Relaxed structures from a DFT study of interstitial Zn in AlAs (F-43m)

They can include metastable forms and reference structures, such as a clean host or a free molecule. Learned potentials proposed many of the starting structures, and made any amorphous part.

A periodic cell (Al27As27Zn, charge +1, atomic moments summing to 0.4 μB), relaxed in r2SCAN:
55
Lattice="-8.5181 0 8.5181 0 8.5181 8.5181 -8.5181 8.5181 0" pbc="T T T"
Al -2.777 2.744 0.044
Al -0.075 0.033 0.064
Al -5.679 5.663 0.05
Al -2.757 0.029 2.749
Al -0.056 2.74 2.762
Al -2.848 5.654 2.831
Al -5.677 8.485 2.833
As -4.259 4.232 4.239
As -7.09 7.066 4.241
As -9.932 9.91 4.263
Al -2.848 2.818 5.658
Al -5.675 5.648 5.657
Al -11.288 5.66 5.657
Al -0.063 5.665 5.658
Al -8.502 8.482 5.654
Al -2.849 8.486 5.662
Al -5.677 11.265 5.66
As -7.093 4.232 7.074
As -9.923 7.09 7.09
As -4.261 7.068 7.074
As -12.773 9.911 7.078
As -7.108 9.905 7.089
As -9.948 12.744 7.084
Al -5.675 2.818 8.486
Al -8.503 5.653 8.485
Al -2.846 5.654 8.49
Al -11.351 8.507 8.498
Al -5.674 8.484 8.486
Al -8.521 11.338 8.498
As -9.933 4.264 9.919
As -12.759 7.092 9.928
As -7.112 7.092 9.906
As -15.589 9.912 9.92
As -9.939 9.925 9.912
As -4.281 9.909 9.919
As -12.771 12.746 9.907
As -7.106 12.742 9.928
As -9.936 15.568 9.92
Al -5.681 5.663 11.277
Al -8.525 8.509 11.328
Al -11.354 11.338 11.33
Al -5.678 11.336 11.348
Al -8.508 14.171 11.346
As -9.948 7.094 12.742
As -12.764 9.908 12.746
As -7.105 9.913 12.749
As -15.657 12.72 12.718
As -9.926 12.742 12.747
As -12.733 15.626 12.715
Al -5.683 8.519 14.174
Al -8.507 11.337 14.175
Zn -14.198 14.177 14.18
As -9.937 9.914 15.575
As -12.735 12.72 15.641
As -15.662 15.628 15.644
